DFT results

α-InCl in P213
functional: rev-vdW-DF2
a: 12.303 Å
expt.: a = 12.37 Å (cubic)

anti-CdCl2-type Y2C
functional: BLYP
a: 3.650 Å
unit-cell edge length c: 18.520 Å
expt.: a = 3.617, c = 17.96 Å (anti-CdCl2 type)

BiCuOSe in P4/nmm, on the r2SCAN structure
functional: B3LYP
theoretical band gap: 1.50 eV
expt.: band gap = 0.82 eV (ZrSiCuAs type)

orthorhombic GdFeO3
functional: HSEsol
highest vibrational frequency at Γ including longitudinal-transverse optical splitting: 682 cm-1

Ba2ZnV2O8 in No. 14
functional: DFT (LDA)
a: 7.720 Å
b-axis length: 15.820 Å
unit-cell edge length c: 6.070 Å
beta: 90.42 °

MnTiO3-I
functional: r2SCAN+D4
remark: the highest polar mode's
νTO(Γ): 671 cm-1

ZnCr2O4 in Fd-3m
functional: HSEsol
high-frequency dielectric constant ε∞: 4.42

rock-salt AgCl in Fm-3m, on the r2SCAN+D4 structure
functional: DFT (r2SCAN)
remark: of the electrons alone, at long wavelengths
refractive index: 2.14
birefringence δ: 0.000
expt.: refractive index = 2.07 (chlorargyrite, at 589 nm, cubic)

Mg3Sb2 in No. 164
functional: optB86b-vdW
atomic volume: 26.1 Å^3/atom
expt.: volume = 26.18 Å³/atom (diffraction)

zircon (ZrSiO4)
functional: hybrid DFT (HSE06)
theoretical lowest direct bandgap: 6.76 eV

Bi2I4O13 in No. 19
functional: revPBE+D3
theoretical band gap: 3.01 eV

stannite Cu2CdSnSe4 in I-42m
functional: vdW-DF2
atomic volume: 28.0 Å^3/atom
expt.: volume = 24.26 Å³/atom (diffraction)

hexagonal Mn5Si3
functional: AM05
spin magnetic moment of Mn: 1.07 μ_B
expt.: ordered moment = 2.3 μB (for Mn, the largest of the sites' moments)

Tl2Cu2SnS4 in Ibam
functional: vdW-DF-cx
atomic volume: 22.1 Å^3/atom
expt.: volume = 22.58 Å³/atom (175 K, diffraction)

B2 LaAg
functional: HSE06+D3
a: 3.746 Å
expt.: a = 3.792 Å (1.8 K, neutron diffraction)

monoclinic NiWO4
functional: optB86b-vdW
a: 4.551 Å
b-axis length: 5.660 Å
unit-cell edge length c: 4.920 Å
beta: 89.85 °
expt.: a = 4.599, b = 5.664, c = 4.91 Å (powder X-ray diffraction, on the paper's own axes)

crocoite (PbCrO4)
functional: HSEsol
bulk modulus K: 45 GPa
expt.: bulk modulus = 57 GPa (powder, 295 K, X-ray diffraction in a diamond cell)

C14 YOs2 in No. 194
functional: PET-OMATPES (a learned potential that was trained on r2SCAN), at its own relaxed structure and not DFT's
atomic volume: 17.9 Å^3/atom

rocksalt KBr
functional: r2SCANh
εs: 4.8
expt.: static permittivity = 4.78 (bulk)

Lu in P63/mmc
functional: DFT (PBEsol)
net magnetic moment μ: 0.00 μB/atom

Sr2Bi2O5 in No. 62
functional: r2SCAN0
theoretical band gap: 4.21 eV

CdCl2-type MnCl2
functional: HSEsol
remark: in its own antiferromagnetic order
net magnetic moment μ: 0.00 μB/atom

Eu3Fe5O12 in Ia-3d
functional: DFT (LDA)
c33: 222 GPa
c44: 60.0 GPa
c66: 60.0 GPa
expt.: C44 = 76.2 GPa (garnet)

cubic perovskite KNbO3
functional: r2SCAN+rVV10
theoretical band gap: 1.95 eV

CaBi2 in No. 63
functional: optB86b-vdW
formation energy from the elements: -0.60 eV per atom

Li2In2GeS6 in No. 9
functional: AM05
theoretical lowest direct bandgap: 2.07 eV
expt.: band gap = 3.45 eV (powder)

LaV2Al20 in Fd-3m
functional: DFT (LDA)
formation energy from the elements: -0.22 eV per atom

trirutile ZnTa2O6, at the r2SCAN+D4 geometry
functional: DFT (r2SCAN)
remark: of the electrons alone, at long wavelengths
refractive index: 2.26
birefringence δ: 0.0792

YAl2 in Fd-3m
functional: revPBE+D3
c33: 196 GPa
c44: 66.6 GPa
c66: 66.6 GPa

NdN in No. 225, at the r²SCAN equilibrium geometry
functional: HISS
remark: 4f levels left out
theoretical lowest direct bandgap: 1.17 eV

Tl2Ba2CaCu2O8 in I4/mmm
functional: B3LYP
spin magnetic moment of Cu: 0.60 μ_B

Rb(H2SeO3)(HSeO3) in No. 19, at the r²SCAN equilibrium geometry
functional: G0W0 from r2SCAN
theoretical lowest direct bandgap: 7.23 eV
expt.: optical gap = 4.84 eV (single crystal, 293 K, optical absorption edge)